Calculated properties

| Formula | Symmetry | System | Functional | Remark | Volume [A^3/atom] | lab value |
|---|---|---|---|---|---|---|
| V2CuCS2 | P3m1 | - | TM | doubtful: the cell isn't fully relaxed | 12.5 | - |
| YTeBr | Pmmn | +2% (001) biaxial strain | HSE06+D3 | - | 36.4 | - |
| CuPdZnGa | F-43m | - | DFT (PBEsol) | - | 13.4 | - |
| NaBeAs | P4/nmm | - | SCAN | - | 17.2 | NaBeAs (P63/mmc): volume = 18.85 Å³/atom (diffraction) |